| compound | space group | system | functional | result | lab value |
|---|---|---|---|---|---|
| K2Pd3Se4 | Fddd | no spin | r²SCAN+rVV10 | formation energy per atom -0.79 eV atom⁻¹ | - |
| Eu(SCN)2 | C2/c | - | r²SCAN | atomic volume 18.5 A^3/atom | volume = 18.84 Å³/atom (diffraction) |
| Li2RuVO6 | R3 | - | r²SCAN+rVV10 | atomic volume 9.4 A^3/atom | - |
| TlAgTe | Pnma | - | r²SCAN | crystallographic density D_x 8.54 g/cm³; signed distance to the hull of all other phases (positive above) -15 meV per atom; cohesive energy E_c 2.67 eV atom⁻¹ | - |
| Pt2Ge | Fm-3m | - | PBE | net spin moment 0.00 μ_B/atom | - |
| OsBeB3 | R3m | - | PBE | crystallographic density D_x 8.99 g/cm³; signed distance to the hull of all other phases (positive above) 263 meV per atom; cohesive energy E_c 6.08 eV atom⁻¹; total DOS at the Fermi energy 0.54 per eV per atom | - |
| K2Ni3Te4 | Fmmm | - | PBE | net spin moment 0.00 μ_B/atom | - |
| Cs3NiO2(O2) | P1 | - | r²SCAN+U | calculated min. direct gap 0.06 eV | - |
| CaGaGe | P6_3/mmc | - | r²SCAN+rVV10 | net spin moment 0.00 μ_B/atom | - |
| ordered Rb0.5Na1.5O | P4/nmm | start: r²SCAN | GW (G0W0@r²SCAN) | calculated VBM–CBM gap 4.29 eV | - |
| W2O3 | R-3c | NSP calculation | PBE | formation energy per atom -1.49 eV atom⁻¹ | - |
| Cs2TlTaS4 | I-42m | - | HSE06 | calculated VBM–CBM gap 3.54 eV | - |